Computed values

1. GeSi₄Sn [No. 156]: MACE-MPA-0 (machine-learned potential) lowest q = 0 optical phonon frequency ν_opt (minus sign if imaginary) 68.37 cm⁻¹
2. Cu: DFT-PBEsol (remark: doubtful) mass density 9.306 g cm⁻³ [lab value: density 8900 kg/m³, or 8.9 g/cm³ (300 K)]
3. FK [No. 225], +2% uniaxial strain along [001]: r2SCAN+D3(BJ)-ATM low-frequency dielectric constant 5.5 [lab value: unstrained FK (NaCl structure, Fm-3m): static permittivity 5.39 (200 K)]
4. AsCuK [No. 194]: SevenNet-l3i5 (machine-learned potential) (remark: without LO-TO splitting) highest Γ-point phonon frequency 194 cm⁻¹
5. Cd₃Mg₂Te₆Zn [No. 21], -0.5% uniaxial strain along [100]: HSE06@PBE calculated minimum direct energy gap 1.990 eV
6. CuO₆Ti₂Y [No. 31]: DFT-HSE06 calculated energy gap 1.95 eV
7. Ta2NiSe5, sheet: DFT-r2SCAN heat of formation -0.83 eV atom⁻¹
8. ordered Si₂.₅Ge₀.₅N₄ [No. 6], +1.5% uniaxial strain along [100], other dimensions held: DFT-PBEsol (remark: doubtful) E(ε) − E(0) 2.688 meV per atom
9. K4AgAuSbAs [Cm], +0.75% biaxial strain in the (001) plane: GLLB-SC calculated energy gap 2.49 eV
10. C₂CsLuO₆ [No. 15], -1% uniaxial strain along [100]: DFT-PBEsol E(ε) − E(0) 0.229 meV per atom, applied uniaxial stress (σ > 0 for tension) -0.331 GPa
11. D022 Al₃Ta [No. 139]: PET-MAD-S 1.6 (machine-learned potential) average volume per atom 15.6 Å^3/atom [lab value: volume 15.75 Å³/atom (293 K, diffraction)]
12. Ni₂Sc₂Sn [No. 127], +1.5% uniaxial strain along [001]: DFT (LDA) mean density of states in a window of roughly ±0.2 eV centred on E_F 0.702 states/eV per atom
13. ordered Rb₀.₅Li₀.₅Au [No. 123]: BLYP (remark: without LO-TO splitting) highest Γ-point phonon frequency 245 cm⁻¹
14. ε-FeSi, +2.4% uniaxial strain along [001], other dimensions held: DFT-PBE lowest q = 0 optical phonon frequency ν_opt (minus sign if imaginary) 198.3 cm⁻¹
15. ordered CdIn₀.₅Al₁.₅O₄ [No. 8], +4.5% biaxial strain in the (001) plane, other dimensions held: DFT-PBE (remark: doubtful) harmonic average of the effective mass of holes over crystal directions 2.519 m_e
16. ordered Zr₀.₅Ti₀.₅N [No. 12]: DFT-PBEsol minimum Ti–neighbor distance d_min 2.124 Å
17. zincblende CdS, at 4 GPa: DFT-PBEsol (remark: doubtful) low-frequency dielectric constant 9.3 [lab value: CdS (P63mc) at ambient pressure: static permittivity 9.02 (single crystal, 300 K, component for shear acoustic mode)]
18. SrTiO3 [P4mm], at 6 GPa: DFT-PBEsol cell parameter a 3.857 Å, c-axis lattice parameter 3.856 Å, mass density 5.312 g cm⁻³, average nearest-neighbour interatomic distance 2.086 Å, longest center-to-vertex distance in the Ti coordination polyhedron 1.932 Å, ΔV/V -3.123 % [lab value: SrTiO3 (cubic, Pm-3m) at ambient pressure: density 5.11 g/cm³]
19. PVZr [No. 62], -1.5% biaxial strain in the (100) plane: DFT-r2SCAN mean density of states in a window of roughly ±0.4 eV centred on E_F 0.449 states/eV per atom, E(ε) − E(0) 7.713 meV per atom, average in-plane stress (tensile positive) -5.331 GPa
20. L12 Ir₃Ta [No. 221]: RPBE mean density of states in a window of roughly ±0.2 eV centred on E_F 0.367 states/eV per atom, mean Fermi velocity ⟨v_F⟩ 5.946 10⁵ m/s
21. Co₃Fe₂Mn₃ [No. 166]: SevenNet-0 (machine-learned potential) heat of formation 0.03 eV atom⁻¹
22. Mo₃Ta₅ [No. 155]: DFT-PBEsol mass density 14.49 g cm⁻³, average nearest-neighbour interatomic distance 2.639 Å, cell parameter a 7.317 Å, c-axis lattice parameter 8.844 Å, mean first-shell distance at the Ta site 2.953 Å
23. N₅Nb₄V [No. 87]: SevenNet-l3i5 (machine-learned potential) lowest q = 0 optical phonon frequency ν_opt (minus sign if imaginary) -68.04 cm⁻¹
24. PtNiSi2 [P21], +3% biaxial strain in the (001) plane, other dimensions held: DFT-PBEsol mean density of states in a window of roughly ±0.4 eV centred on E_F 0.305 states/eV per atom, average in-plane stress (tensile positive) 10.84 GPa
25. CoNi₃Si₈ [No. 65], +1.5% uniaxial strain along [010]: DFT (LDA) mean density of states in a window of roughly ±0.4 eV centred on E_F 0.206 states/eV per atom
26. AgAlFeNi [No. 216]: PET-OMat-S (machine-learned potential) heat of formation -0.01 eV atom⁻¹
27. Hf2Zr5CN6 [Cm], +1.2% biaxial strain in the (001) plane: DFT-PBEsol mean density of states in a window of roughly ±0.4 eV centred on E_F 0.298 states/eV per atom, E(ε) − E(0) 5.240 meV per atom, average in-plane stress (tensile positive) 5.921 GPa
28. Hf2Zr2C3N [R-3m], +1.2% biaxial strain in the (0001) plane: DFT-PBEsol cell parameter a 3.304 Å, c-axis lattice parameter 31.68 Å, mass density 9.805 g cm⁻³, average nearest-neighbour interatomic distance 2.303 Å, shortest C nearest-neighbour distance 2.291 Å, longest center-to-vertex distance in the C coordination polyhedron 2.342 Å
29. Mg₅S₆Zn [No. 123]: MACE-MPA-0 (machine-learned potential) Voigt–Reuss–Hill shear modulus 46.95 GPa, modulus of elasticity (Hill average) 115.6 GPa, C11 140.7 GPa, C12 34.68 GPa, C13 43.41 GPa, C33 120.5 GPa
30. Cs₂Se [No. 194]: DFT-PBE average volume per atom 43.6 Å^3/atom
31. Zr3SiC4 [P-43m]: SevenNet-l3i5 (machine-learned potential) (remark: without LO-TO splitting) highest Γ-point phonon frequency 734 cm⁻¹
32. GaIn₂Sb₄Sc [No. 156]: DFT-PBE calculated energy gap 0.00 eV